| Crystal | Symmetry | System | Method | Remark | Result | observed |
|---|---|---|---|---|---|---|
| In3Ga4N2As5 | R3m | - | GGA-PBEsol | - | volume per atom 21 Å³ per atom | - |
| cubic Ni6FeV | Fm-3m, #225 | - | GGA-PBEsol | - | net magnetization 0.6 μB per atom | - |
| trigonal TlCsI2 | P-3m1, #164 | - | GGA-PBEsol | without LO-TO splitting | maximum zone-center phonon frequency (no LO-TO splitting) 69 cm^-1 | - |
| rhombohedral Zn3Mg2Se2Te3 | R3m, #160 | - | GGA-PBE | - | bulk modulus 43 GPa | - |
| BaTaO3 | P4/mmm | at 4 GPa | GGA-PBE | - | volume per atom 14 Å³ per atom | - |
| Au3Ge | Fm-3m | at 10 GPa | r²SCAN | - | density of states N(E) averaged over approximately E_F ± 0.2 eV 0.163 states/eV per atom; average electron speed at the Fermi level 12.91 10⁵ m/s | - |
| trigonal GaIn2P2Sb | P3m1, #156 | - | r2SCAN+rVV10 | - | computed band-gap energy 0.0 eV | - |
| beta-Mg2P2O7 | - | (001) in-plane biaxial strain of +1.6% | MACE-MPA-0 (machine-learned potential) | - | volume per atom 11 Å³ per atom | unstrained Mg2P2O7 (C2/m): volume 10.69 Å³/atom (diffraction) |
| monoclinic PdPt2IrSi4 | Pm, #6 | - | MACE-MPA-0 (machine-learned potential) | - | formation energy from the elements -0.7 eV/atom | - |
| tetragonal GaInTl2Se4 | I-42m, #121 | - | SevenNet-0 (machine-learned potential) | - | volume per atom 29 Å³ per atom | - |
| HfTiO4 | P63 | - | GGA-PBEsol | - | volume per atom 27 Å³ per atom | - |
| phase III KNO3 | - | - | GGA-PBE | - | computed band-gap energy 3.0 eV | - |
| orthorhombic WTi | Cmmm, #65 | (010) in-plane biaxial strain of -0.8% | MACE-MPA-0 (machine-learned potential) | - | min. optical phonon freq. at Γ (imag. as negative) 141.3 cm^-1 | - |
| Sn3SiO8 | Immm | - | GGA-PBEsol | - | maximum first-shell O–neighbour separation r_max 2.062 angstrom | - |
| orthorhombic TiHf3C4 | Pmmm, #47 | (001) in-plane biaxial strain of +1% | GGA-PBEsol | - | density of states N(E) averaged over approximately E_F ± 0.2 eV 0.147 states/eV per atom; E_strained − E_unstrained 3.995 meV/atom; average of the two in-plane principal stresses (tension taken as positive) 5.490 GPa | - |
| zincblende CdTe | - | +0.5% uniaxial deformation along [111] | GGA-PBE | - | volume per atom 37 Å³ per atom | unstrained CdTe (F-43m): volume 34.01 Å³/atom (diffraction) |